Crystal	Space group	Case	experiment	Functional	Remark	Result
orthorhombic Ba4Ag4Ge2Te9	Pbam	-	-	hybrid DFT (HSE06)	-	calculated smallest direct band-gap energy E_g,dir 1.17 eV; calculated SOC-corrected band gap 0.77 eV
orthorhombic CsNaSi2O5	Pna2_1	-	-	DFT (r2SCAN)	-	calculated band-gap energy 5.31 eV
monoclinic Ba2Sb3	P2_1/c	(10-1)-oriented surface	-	r2SCAN+rVV10	-	VBM depth below vacuum 3.68 eV
monoclinic CoNbTe2	P2_1/c	-	volume = 22.37 Å³/atom (298 K, diffraction)	r2SCAN+rVV10	-	cell volume per atom 22.8 A^3/atom
cubic Ni2CuIn	Fm-3m	(311)-oriented surface, spin-restricted	-	DFT (r2SCAN)	-	electron work function 4.42 eV
monoclinic Zn2BeTe3	Cc	(010)-oriented surface	-	HSE06, as a correction to r2SCAN+rVV10	-	E_vac − E_VBM (HSE06) 5.63 eV; E_vac − E_C (HSE06) 2.81 eV
Pt4AlGe3	Cm	(31-1) surface	-	DFT (r2SCAN)	-	surface formation energy 0.93 J m-2
chalcopyrite CuGaTe2	-	(110)-oriented surface	-	r2SCAN+rVV10	-	semilocal EA 3.99 eV; depth of the valence band maximum below the vacuum level in semilocal DFT 4.76 eV
AgBi3S5	C2/m	(110) surface	-	DFT (r2SCAN)	-	surface formation energy 0.37 J m-2
orthorhombic Bi3IrO7	Cmcm	-	-	DFT (r2SCAN)	-	mass per unit volume 10.03 g/cc; E_compound − E_competing phases 32 meV/atom; crystal binding energy relative to isolated atoms 4.22 eV/atom; DOS at the Fermi level 0.26 per eV per atom
monoclinic Ag2CO3	P2_1/m	-	band gap = 2.5 eV (monoclinic)	DD-r2SCANH with spin-orbit coupling	-	calculated band-gap energy 2.75 eV
orthorhombic Cd7P10	Fdd2	-	-	r2SCAN+rVV10	-	incompressibility 66 GPa
Ca2SnO4	Pbam	(111) surface	-	DFT (r2SCAN)	-	VBM depth below vacuum 5.03 eV
monoclinic Ca7SnGe16O40	Cm	-	-	r2SCANh	-	formation energy per atom -2.20 eV/atom
monoclinic ScHf5N5	C2/m	dilute-limit Pt incorporation	-	DFT (r2SCAN)	-	ΔH_sol(Pt) 1.95 eV; Pt dissolution enthalpy under solute-saturated conditions 4.20 eV; Pt-induced volume change per dopant atom 4.7 Å^3
trigonal Ag8Al7WO16	P-3m1	-	-	DFT (r2SCAN)	the magnetic order is undecided	maximum on-site magnetic moment 1.10 μ_B; net magnetization 0.08 T; absolute DOS spin polarization at E_F 65 %; ferromagnetic stabilization energy relative to the lowest competing magnetic order -7 meV per magnetic atom